DFT results

We ran r2SCAN on Ta₂NbC₃ (Immm, no. 71) and found that its energy of formation is -0.7 eV per atom.

We ran HSE06 on lautite (CuAsS) (Pnma, no. 62) and found that its energy of formation is -0.3 eV per atom. Experimentally, it has a formation enthalpy of -64.3 kJ/mol (at 298 K, by electromotive force measurements).

We ran r2SCAN on MoNiP6 (C2/m) and found that its energy of formation is -0.2 eV per atom.

When CdMnHf2O7 (Cmcm) is calculated with r2SCAN, the energy of formation is -2.9 eV per atom.

We ran r2SCAN on BN (P6₃/mmc, no. 194) and found that its energy of formation is -1.4 eV per atom. As measured, it has a formation enthalpy of -250.7 kJ/mol (powder, 298.15 K, fluorine bomb calorimetry).

We ran HSEsol on Mg₂₇Cd₈SiTe₃₆ (P4̄m2, no. 115) and found that its energy of formation is -0.9 eV per atom.

We ran r2SCAN on ZrCu₂Si₂ (P4/nmm, no. 129) and found that its energy of formation is -0.4 eV per atom.

We ran r2SCAN0 on Ba7Ca8SnO16 (Pmc21) and found that its energy of formation is -2.8 eV per atom.